Compound; Symmetry; System; Method; Result; measured
silver chromium diselenide; #160; -; hybrid DFT (HSE06); computed band gap 1.24 eV; band gap 0.5 eV (ordered layered phase, single crystal, optical conductivity from reflectivity)
Ti3ZnN(010); #63; -; DFT (r2SCAN); work function 4.00 eV; -
CuTi5S10; #2; -; DFT (r2SCAN); magnetic moment 0.00 μB per atom; -
TiMn2Ga5; #139; -; DFT (r2SCAN); bulk modulus 97 GPa; -
Hf2Fe3Si(10-10); #194; -; r2SCAN+rVV10; surface energy 2.93 J/m²; -
Ti4WC4; I4/m; -; DFT (r2SCAN); "density 7.00 g/cm³; energy above competing phases 74 meV/atom; cohesive energy 7.15 eV/atom; states at Fermi level 0.38 per eV per atom"; -
orthorhombic MnCoSi; #62; -; DFT (r2SCAN); "density 6.54 g/cm³; energy above competing phases -12 meV/atom; cohesive energy 4.66 eV/atom; states at Fermi level 0.20 per eV per atom"; -
Zr2Zn2Al; #127; -; DFT (r2SCAN); "shear modulus 63 GPa; Young's modulus 161 GPa"; -
Ruddlesden-Popper Sr2TiO4; I4/mmm; -; AFQMC on cohesion (against r2SCAN); correction by AFQMC to the cohesive energy -0.16 eV per atom; -
theta-tantalum(III) nitride; -; -; DFT (r2SCAN); volume 10.8 Å³ per atom; volume 10.78 Å³/atom (diffraction)
mullite-type BiMn2O5; -; transition: Néel; HSE06 fit to orders; Curie-Weiss temperature by the fit to orders in HSE06 -53 K; Curie-Weiss temperature -236 K (orthorhombic)
Rb4As2S5; #8; -; r2SCANh; formation energy -0.99 eV per atom; -
Co2FeSi; Fm-3m; u: 6.2, double counting: fixed, bands: r2scan, kelvin: 600; r2SCAN+DMFT at 600 K with U = 6.2 eV and a fixed double counting, paramagnetic; "paramagnet's gap by DMFT 0.0 eV; paramagnet's largest lasting local moment along one axis by DMFT 2.47 μB; largest instantaneous local moment along one axis by DMFT 2.70 μB"; -
Ti2AuN MAX phase; -; -; DFT (r2SCAN); magnetic moment 0.00 μB per atom; -
MgGaAlSe4; #82; -; r2SCAN+rVV10; formation energy -1.04 eV per atom; -
CaPd3O4; #223; -; DFT (r2SCAN); volume 11.9 Å³ per atom; volume 11.86 Å³/atom (diffraction)
Ca2HgAs2; Cmc21; -; r2SCAN+rVV10; bulk modulus 48 GPa; -
tetraphosphorus nonasulfide; #14; -; r2SCAN+rVV10; "shear modulus 4 GPa; Young's modulus 11 GPa"; -
Ba2HgTeO6; C2/m; element: O; DFT (r2SCAN); mean screening shift of O 1s 1.27 eV; -
Bi2(SO3)2(SO4); #15; (010)-oriented surface; DFT (r2SCAN); surface energy 0.25 J/m²; -
SmMnSi; #129; -; DFT (r2SCAN); volume 20.3 Å³ per atom; -
SrCa3O4; #65; -; HISS; "computed band gap by HISS 5.90 eV; computed excess of the least direct gap over the band gap by HISS 0.03 eV"; -
CdBe2Se3; #43; -; DFT (r2SCAN); magnetic moment 0.00 μB per atom; -
ZrV3C; #62; -; DFT (r2SCAN); formation energy -0.32 eV per atom; -
orthorhombic CaVO3; -; -; DFT (HSE06); band gap of the HSE06 run from which G0W0 starts 1.79 eV; -
cristobalite-type BAsO4; I-4; -; hybrid DFT (HSE06); computed least direct gap 7.26 eV; -
Fe11Ti5O24; #1; -; r2SCAN+U; magnetic moment 0.50 μB per atom; -
Sr9Ag2Cd4O14; #12; -; hybrid DFT (HSE06); "computed least direct gap 2.92 eV; density 5.61 g/cm³; energy above competing phases 33 meV/atom"; -
Ti3Ta2C4; #12; -; DFT (r2SCAN); volume 11.6 Å³ per atom; -
Sc2TeSe2; #71; -; DFT (r2SCAN); "shear modulus 31 GPa; Young's modulus 76 GPa"; -
Mn5Al; #123; -; DFT (r2SCAN); "largest atomic moment 3.74 μB; magnetisation 0.00 T; size of the spin polarisation at Fermi level 0.00 %; lead of parallel spins over the best other order -167 meV per magnetic atom"; -
KMgSb; #129; -; r2SCAN+rVV10; magnetic moment 0.00 μB per atom; -